Calculated properties

formula, symmetry, case, method, result, expt.
Rb2TeBr6, I4/m, "(101) surface, 6.2 Å film", DFT-r2SCAN, calculated minimum direct band gap 2.696 eV, -
InAlBP3, #156, "(11-20) surface, 3.7-Å-thick slab", GW (G₀W₀@r²SCAN), calculated minimum direct band gap 3.092 eV, -
Al4PAs3, #156, "(11-20) surface, 6.0-Å-thick slab", DFT-HSE06, calculated minimum direct band gap 1.823 eV, -
YAuO, #129, "(100) surface, 5.7-Å-thick slab", HISS+SOC, calculated minimum direct band gap 0.713 eV, -
KRhSe2, #164, "(10-10) surface, 6.6-Å-thick slab", evGW0@r²SCAN, calculated minimum direct band gap 1.591 eV, -
Zr2Sn3S3Se7, #8, "two-dimensional structure, N = 2 layers", DFT-r2SCAN, calculated minimum direct band gap 0.838 eV, -
As2Se3, P-3m1, -, HSE06+D3, calculated minimum direct band gap 1.017 eV; reciprocal of the direction-averaged inverse hole effective mass 0.418 m_e, "As2Se3 (phase not stated): smallest direct gap 2.2 eV (single crystal, optical absorption and photoconduction)"
Ba4GeBr4, #12, "(110) surface, 13.5-Å-thick slab", rev-vdW-DF2, calculated minimum direct band gap 0.514 eV, -
Rb2Cd2OSe2, #12, "(010) surface, 10.6-Å-thick slab", DFT-PBEsol, calculated minimum direct band gap 1.519 eV, -
ilmenite-type zinc tin trioxide, -, "(10-11) surface, 8.7-Å-thick slab", DFT-PBEsol, calculated minimum direct band gap 1.317 eV, "bulk ZnSnO3 (R-3): optical gap 3.7 eV (at an unstated temperature, by optical absorption)"
Li2Ba2PSb, #187, "(11-20) surface, 4.7-Å-thick slab", DFT-HSE06, calculated minimum direct band gap 1.204 eV, -
SrCaSi, #216, -, DFT-r2SCAN, calculated minimum direct band gap 0.656 eV, -
Y2PtAs2, P63mc, "(11-20) surface, 8.5 Å film", DFT-HSE06, calculated minimum direct band gap 0.405 eV, -
Rb2TeAt6, #87, "(101) surface, 20.2-Å-thick slab", DFT-HSE06, calculated minimum direct band gap 1.747 eV, -
scandium sesquitelluride, #12, "(010) surface, 18.2-Å-thick slab", DFT-HSE06, calculated minimum direct band gap 0.999 eV, -
Ge6SiC, #160, "(11-20) surface, 3.8-Å-thick slab", DFT-HSE06, calculated minimum direct band gap 1.164 eV, -
In2SSeTe, #8, "two-dimensional structure, 1 layer thick", TASK, calculated minimum direct band gap 0.621 eV, -
YTlSeTe, P-6m2, "(11-20) surface, 10.5 Å film", mBEEF, calculated minimum direct band gap 1.792 eV, -
Ga3N2P, #157, "(10-10) surface, 10.2-Å-thick slab", DFT-HSE06, calculated minimum direct band gap 2.229 eV, -
Ca2SnSe4, Pbam, "(010) surface, 17.5 Å film", HSEsol, calculated minimum direct band gap 1.265 eV, -
SnPt2S2Se4, #12, "two-dimensional structure, N = 2 layers", DFT-r2SCAN, calculated minimum direct band gap 1.459 eV, -
RbAg3Se2, #12, "(110) surface, 8.3-Å-thick slab", DFT-HSE06, calculated minimum direct band gap 2.198 eV, -
Ga2AlAs3, #9, "(010) surface, 6.9-Å-thick slab", HISS+SOC, calculated minimum direct band gap 2.232 eV, -
strontium dithionate, #146, -, rVV10, calculated minimum direct band gap 4.913 eV, -
CdZn4Se2Te3, #160, -, HISS, calculated minimum direct band gap 1.431 eV, -
PdAg2F5, #15, "(110) surface, 9.6-Å-thick slab", DFT-HSE06, calculated minimum direct band gap 0.537 eV, -
2H-copper aluminum dioxide, #194, "(10-10) surface, 12.3-Å-thick slab", BEEF-vdW, calculated minimum direct band gap 2.144 eV, -
CsRbY2Se4, #187, "(11-20) surface, 10.4-Å-thick slab", DFT-r2SCAN, calculated minimum direct band gap 2.165 eV, -
Ba2Zn2O2SeTe, #156, -, DFT-HSE06, calculated minimum direct band gap 1.927 eV, -
NaO2Br, #14, "(010) surface, 11.3-Å-thick slab", HISS, calculated minimum direct band gap 4.521 eV, -
Zn5SSe2Te2, I-4m2, -, optPBE-vdW, calculated minimum direct band gap 0.969 eV, -
AgBiOSe, P4/nmm, "(101) surface, 3.7 Å film", DFT-r2SCAN, calculated minimum direct band gap 1.259 eV, -